anti-Ruddlesden–Popper Ca4As2O (I4/mmm, tetragonal) by r2SCAN+rVV10 -> volume per atom 22.4 Å³/atom
Ca5Al2Bi6 intermetallic (Pbam, orthorhombic) by r2SCAN+rVV10 -> volume per atom 30.5 Å³/atom
yttrium zinc telluride Y2ZnTe (Cmcm, orthorhombic) by r²SCAN -> volume per atom 26.6 Å³/atom
LiBC4N4 (P-43m) by r²SCAN -> volume per atom 16.6 Å³/atom
ScHfRuRh intermetallic (F-43m, cubic) by r²SCAN -> volume per atom 16.7 Å³/atom
hafnium copper silicide Hf2CuSi4 (Cmcm, orthorhombic) by r2SCAN+rVV10 -> volume per atom 15.4 Å³/atom
Sn4As3 (R-3m) by rev-vdW-DF2 -> volume per atom 25.7 Å³/atom; vs experimental value: volume = 24.76 Å³/atom (diffraction)
ordered KTe0.5S1.5 (P2_1/c, monoclinic) by r²SCAN -> volume per atom 32.4 Å³/atom; vs experimental value: volume = 31.75 Å³/atom (293 K, diffraction)
HAsO2 (Pna2_1, orthorhombic) by r2SCAN+rVV10 -> volume per atom 12.3 Å³/atom
half-Heusler RuNbSb (F-43m, cubic) by HSE06 -> volume per atom 19.1 Å³/atom
Al3AgAs2Te2 (P-4m2, tetragonal) by r2SCAN+rVV10 -> volume per atom 26.3 Å³/atom
Mg3Hg2Se5 (C2) by r2SCAN+rVV10 -> volume per atom 27.1 Å³/atom